Computed values

Within r2SCAN, Nd$_3$CoP$_2$ (space group Pnma, #62) is found to have a shear modulus of 46 GPa and a Young's modulus E of 117 GPa.
Sr$_5$Si$_2$N$_6$ (space group C2/c, #15) was studied in r2SCAN, where its bulk modulus B$_0$ equals 90 GPa.
Within G0W0@HSE06, Sn$_5$S$_6$ (space group C2/m, #12) is found to have a minimum direct energy gap E$_g$ from HSE06-based G₀W₀ of 1.29 eV and an E$_g$^dir − E$_g$ (HSE06+G0W0) of 0.22 eV.
Within r2SCAN, cristobalite-type BAsO$_4$ (space group I-4, #82) is found to have a shear modulus of 47 GPa and a Young's modulus E of 111 GPa.
HIO3 (space group P212121) was studied in r2SCAN, where its shear modulus equals 16 GPa and its Young's modulus E equals 39 GPa.
Within r2SCAN, Y$_2$O$_3$ (space group R-3c, #167) is found to have a bulk modulus B$_0$ of 148 GPa. Experimentally, Y2O3 (C-type cubic bixbyite, Ia-3) has a bulk modulus of 147 GPa (powder, high-pressure XRD).
Mn3Se2S4 (space group P21/c) was studied in r2SCAN, where its maximum local moment m$_{max}$ equals 4.32 μ_B, its μ_0M_s equals 0.00 T and its ferromagnetic stabilization energy relative to the lowest competing magnetic order equals -108 meV per magnetic atom.
Within diffusion Monte Carlo on cohesion (with LDA's fixed nodes, against r2SCAN), SrAl$_2$S$_4$ (space group Fddd, #70) is found to have a cohesive energy correction ΔE$_{coh}$ from diffusion quantum Monte Carlo of 0.01 eV atom⁻¹.
Within r2SCAN, a (210)-oriented HfWN$_2$ surface (space group P4/mmm, #123) (remark: perhaps lowered by a distortion) is found to have a surface formation energy of 1.12 J m⁻².
chalcopyrite ZnSiP$_2$ was studied in LAK, where its volume equals 19.4 A^3/atom.
La$_2$Rh$_6$B (space group Fm-3m, #225) was studied in r2SCAN, where its net spin moment equals 0.00 Bohr magnetons per atom.
Ba$_2$CaB$_6$O$_{12}$ (space group R-3, #148) was studied in HSE06, where its theoretical energy band gap equals 6.83 eV. When Ba2CaB6O12 (R-3) is measured, the optical gap is 6.97 eV (single crystal, UV transmission cutoff).
Within r2SCAN, Zr$_2$Si (space group I4/mcm, #140) is found to have an electron-phonon resistivity at 300 K of 20.4 micro-ohm cm. In experiments on it, the resistivity is 49.4 μΩ cm (tetragonal).
a (211)-oriented Zr$_9$S$_2$ surface (space group I4$_1$/amd, #141) was studied in r2SCAN, where its WF equals 3.42 eV.
Within r2SCAN, La2RhCu (space group P21/m) is found to have a density of 7.57 g cm⁻³, an energy relative to competing phases of 16 meV/atom, a cohesive energy of 4.79 eV atom⁻¹ and a density of states at the Fermi level of 0.74 per eV per atom.
a (105)-oriented MgNi$_2$Si$_2$ surface (space group I4/mmm, #139) (without spin polarization) was studied in r2SCAN, where its WF equals 4.18 eV.
Within r2SCAN, Reuss's bound at 300 K, La$_2$NiSnO$_6$ (space group P2$_1$/c, #14) is found to have a r2SCAN Reuss-averaged bulk modulus at room temperature of 151.9 GPa.
Ag$_2$MgSnTe$_4$ (space group I-42m, #121) was studied in first-order quasi-harmonic phonons in HSE06 (with r2SCAN's k-mesh correction), where its HSE06 equilibrium volume at room temperature with phonon contributions equals 34.04 A^3/atom and its proportion of the positive thermal expansion contribution cancelled by negative-Grüneisen phonons at room temperature in HSE06 equals 33 %.
Within r2SCAN+rVV10, pyrite-type ZnSe$_2$ (space group Pa-3, #205) is found to have a bulk modulus B$_0$ of 70 GPa.
Within derived from VASP (r2SCAN) and from the RPA on formation and cohesion (on r2SCAN's orbitals), Sc$_2$CuS (space group R-3m, #166) is found to have a formation energy difference (RPA − DFT) of 0.035 eV atom⁻¹.
Rb$_2$Ti$_4$O$_9$ (space group C2/m, #12) was studied in r2SCAN+U, where its E$_f$ equals -3.09 eV atom⁻¹.
Gd$_3$ReO$_7$ (space group Cmcm, #63) was studied in HSE06, where its theoretical energy band gap equals 1.63 eV.
Within r2SCAN, a (11-2)-oriented Hf$_4$CuSi$_4$ surface (space group C2/m, #12) is found to have a WF of 4.41 eV.
beta-BaVSi$_2$O$_7$ was studied in r2SCAN+U, where its E$_f$ equals -3.07 eV atom⁻¹.